DFT results

1. rhombohedral In2ZnS4, compare: structure: PBE volume in PBE 24.14 Å³ per atom, formation energy in PBE -0.579 eV per atom [observed: volume 22.65 Å³/atom (diffraction)]
2. trigonal Zr3Sn2C2 (zirconium tin carbide) (P-3m1, #164), compare: mixture: PBE volume in PBE 18.01 Å³ per atom, formation energy in PBE -0.698 eV per atom
3. YZr3N5 (Cm), compare: mixture: PBE volume in PBE 14.01 Å³ per atom, formation energy in PBE -1.575 eV per atom
4. C54 TiGe2 (Fddd), compare: elements: PBE volume in PBE 16.16 Å³ per atom, formation energy in PBE -0.422 eV per atom [observed: volume 15.97 Å³/atom (diffraction)]